Computed values

H2P2ZrO6 [No. 164], 2D slab, 1 layer / HSE06@PBE / calculated direct band gap 6.421 eV
ordered W0.5Mo0.5SSe [No. 6], 2D slab, 1 layer / HSE06@PBE / calculated direct band gap 2.133 eV [experiment: W0.5Mo0.5SSe (alloy, P63/mmc): optical gap = 1.74 eV (nanostructure, UV-Vis absorbance)]
ordered Hg0.5Zn0.5S [No. 160] / HSE06@PBE / calculated direct band gap 1.275 eV
InGa2P2As [No. 44] / revTPSS / calculated direct band gap 0.899 eV
PbGeS3 [No. 14], 2D slab, 2 layers / HSE06@PBE / calculated direct band gap 2.718 eV [experiment: bulk PbGeS3 (monoclinic, P21/c): band gap = 2.4 eV]
ordered Hf0.5Ti0.5Se2 [No. 11] / DFT (LDA) / calculated direct band gap 0.228 eV
(10-11)-oriented CaZn2Sb2 surface [No. 164], 3.5 Å film / DFT (PBE) / calculated direct band gap 0.966 eV [experiment: bulk CaZn2Sb2 (P-3m1): band gap = 0.26 eV (polycrystal, thermal gap from the Seebeck maximum)]
ordered MgS0.5Se0.5 [No. 156] / PW91 / calculated direct band gap 2.757 eV